Computed values

Compound  Space group  Case  Theory  Atomic volume [Å^3/atom]  measured
tetragonal Cs2 I5 N1 O1 Os1  I4mm  -  r²SCAN+rVV10  36  -
monoclinic C1 Re1 Y1  C2/m  -  r²SCAN+rVV10  16  -
monoclinic As2 Ge1 Hf1 Te6  Cm  -  r²SCAN+rVV10  30  -
monoclinic LiC2H  P2_1/m  -  r²SCAN+rVV10  13  -
YbBeSi  P4/nmm  -  BEEF-vdW  17  -
rhombohedral trisodium hexafluoroaluminate  R-3  no spin  r²SCAN+rVV10  12  Na3AlF6 (P21/c): volume 11.79 Å³/atom (295 K, diffraction)
monoclinic I1 P1 S1  P2_1/c  -  HSE06+D3  27  -
tetragonal Lu1 Ni4 P2  P4_2/mnm  -  r²SCAN  12  -
KNbO3  R-3  -  HSE06  15  KNbO3 (P4mm): volume 12.98 Å³/atom (diffraction)
orthorhombic K1 O13 P4 Ta1  P2_12_12_1  -  r²SCAN  14  -
tetragonal C1 Co1 Lu1  P4_2/mmc  -  r²SCAN  14  -
trigonal As1 Br3 Ca1 Ge1  P3m1  -  r²SCAN+rVV10  29  -